- ZnPbAs<sub>2</sub> (space group #122): DFT (r2SCAN) heat of formation -0.13 eV/atom
- α-VIr, -0.5% uniaxial strain along [100]: SG4 (remark: doubtful: the average over energy may be far from the value at the Fermi level itself, and can even change the other way) electronic density of states near the Fermi level (within about 0.2 eV) 0.675 states/eV per atom
- NaLi2AsBr6 (space group R-3, No. 148): DFT-PBEsol harmonic mean of the directional hole effective masses 2.324 m₀, polycrystalline shear modulus in the Voigt-Reuss-Hill approximation 8.86 GPa, Young's modulus E in the Hill approximation 22.14 GPa, C<sub>11</sub> 38.84 GPa, C<sub>12</sub> 11.55 GPa
- La<sub>4</sub>Sc<sub>2</sub>O<sub>9</sub> (space group #164): DFT-PBEsol heat of formation -3.39 eV/atom
- CdInGaSe<sub>2</sub>Te<sub>2</sub> (space group #5): DFT (r2SCAN) harmonic mean of the directional hole effective masses 0.296 m₀
- HgZn2Te3 (space group P3m1): PET-OMAD-S (machine-learned potential) polycrystalline shear modulus in the Voigt-Reuss-Hill approximation 17.51 GPa, Young's modulus E in the Hill approximation 46.59 GPa, C<sub>11</sub> 71.71 GPa, C<sub>12</sub> 32.39 GPa, C<sub>13</sub> 30.30 GPa, C<sub>33</sub> 83.06 GPa
- Nb<sub>3</sub>SeS<sub>8</sub> (space group #12): DFT (LDA) calculated energy band gap 0.00 eV
- CdTlN<sub>3</sub>O<sub>6</sub> (space group #146): DFT (r2SCAN) lowest q = 0 optical phonon frequency ν<sub>opt</sub> (minus sign if imaginary) 43.18 cm⁻¹, ε<sub>∞</sub> (isotropic average) 3.290, orientationally averaged refractive index in the long-wavelength limit 1.814, birefringence Δn (n<sub>e</sub> − n<sub>o</sub>) 0.004
- Cu<sub>3</sub>Zn (space group #194): DFT-PBEsol room-temperature resistivity 3.0 μΩ-cm
- ZrVS<sub>4</sub> (space group #8), on the lattice of ZrMoS4: PBEsol+DMFT calculated energy band gap 0.00 eV
- hexagonal Mn<sub>3</sub>Ge: DFT (r2SCAN) calculated energy band gap 0.00 eV [expt.: Mn3Ge (phase not stated): band gap 0 eV (a metal, no gap)]
- Pd<sub>3</sub>Pt<sub>3</sub>GeSi<sub>2</sub> (space group #174): DFT-PBEsol heat of formation -0.70 eV/atom
- h-boron nitride (space group #194): rev-vdW-DF2 mean atomic volume 9.0 A^3/atom [expt.: volume 9.04 Å³/atom (diffraction)]
- Zn<sub>2</sub>Hg<sub>4</sub>Se<sub>5</sub>Te (space group #156), +1% biaxial strain in the (10-10) plane: PET-MAD-S 1.6 (machine-learned potential) mean atomic volume 28.5 A^3/atom
- InAl<sub>3</sub>GaPAs<sub>4</sub> (space group #8): PBEsol0 ΔH<sub>mix</sub> relative to InAl<sub>4</sub>PAs<sub>4</sub> (Cm) and InGa<sub>4</sub>PAs<sub>4</sub> (Cm) -0.456 meV atom⁻¹
- rock-salt indium mononitride, +1% uniaxial strain along [111]: DFT (r2SCAN) E<sub>strained</sub> − E<sub>unstrained</sub> 1.280 meV atom⁻¹, uniaxial stress (+ tensile, − compressive) 3.256 GPa
- Ba<sub>2</sub>IrO<sub>6</sub> (space group #225): MACE-MPA-0 (machine-learned potential) lowest q = 0 optical phonon frequency ν<sub>opt</sub> (minus sign if imaginary) -68.59 cm⁻¹
- VPdAl2 (space group P4/mmm, No. 123): hybrid DFT (HSE06) lowest q = 0 optical phonon frequency ν<sub>opt</sub> (minus sign if imaginary) 159.6 cm⁻¹
- IrAl<sub>2</sub> (space group #71): hybrid DFT (HSE06) elastic-constant Debye temperature T<sub>D</sub> 505.1 K
- ScAl2N3 (space group P3m1), at 12 GPa: DFT (r2SCAN) a-axis length 3.129 Å, cell length c 7.832 Å, calculated density 3.525 g/cm³, average nearest-neighbor distance 1.887 Å, minimum first-shell distance around N 1.851 Å, maximum first-shell N–neighbour separation r<sub>max</sub> 2.102 Å
- Y<sub>2</sub>Rh<sub>2</sub>Sb (space group #71): PET-OMat-S (machine-learned potential) bulk modulus 104 GPa
- wurtzite boron monophosphide, +2.25% biaxial strain in the (11-20) plane, other dimensions held: DFT (r2SCAN) calculated minimum direct band gap 2.680 eV [expt.: BP (F-43m): smallest direct gap 4.25 eV (film, photo- and electroreflectance)]
- BeZn<sub>4</sub>S<sub>3</sub>Te<sub>2</sub> (space group #160), +2% biaxial strain in the (10-10) plane: hybrid DFT (HSE06) calculated energy band gap 1.13 eV
- Cu<sub>2</sub>In<sub>3</sub> (space group #164): DFT-PBEsol orientationally averaged unscreened plasma frequency 7.561 eV, bare in-plane plasma frequency ω<sub>p</sub>,ab 7.632 eV, c-axis Drude plasma frequency 7.417 eV, direction-averaged resistivity scaling figure of merit (ρ<sub>0λ</sub>) 9.622 10⁻¹⁶ Ω m², ab-plane ρ × λ 9.595 10⁻¹⁶ Ω m², c-axis resistivity–mean free path product 9.678 10⁻¹⁶ Ω m²
- Zn2CuAs (space group Fm-3m): vdW-DF electronic density of states near the Fermi level (within about 0.2 eV) 0.218 states/eV per atom, mean Fermi speed 8.394 10⁵ m/s
- PdAuNiIn (space group #47): DFT-PBEsol (remark: without LO-TO splitting) highest-frequency Γ mode without LO–TO splitting 205 cm⁻¹
- Ru2Ni3Ag (space group P4/mmm): DFT (LDA) heat of formation 0.17 eV/atom
- c-boron monoarsenide, at 3 GPa: r²SCAN+D4 mean atomic volume 13.3 A^3/atom [expt.: BAs (F-43m) at ambient pressure: volume 13.63 Å³/atom (diffraction)]
- WV<sub>2</sub>S<sub>6</sub> (space group #148): vdW-DF mean atomic volume 19.4 A^3/atom
- Nb4W (space group I4/m), -0.75% biaxial strain in the (001) plane: DFT (r2SCAN) mean atomic volume 17.4 A^3/atom
- delafossite PdCoO2 (space group R-3m): DFT (r2SCAN) electronic density of states near the Fermi level (within about 0.2 eV) 0.127 states/eV per atom
- Cd2Zn2SeTe3 (space group Pmm2): DFT-PBEsol (remark: doubtful) ε<sub>∞</sub> (isotropic average) 8.960, average κ<sub>L</sub> at 300 K 5.153 W/m-K, κ<sub>l</sub>,avg (300 K, no isotope scattering) 5.240 W/m-K, orientationally averaged refractive index in the long-wavelength limit 2.993